C28H14S2 (P-1): calculated and measured properties

Volume: calculated: HSE06+D3 10.49 Å³/atom | lab: 10.58 Å³/atom (297 K, diffraction)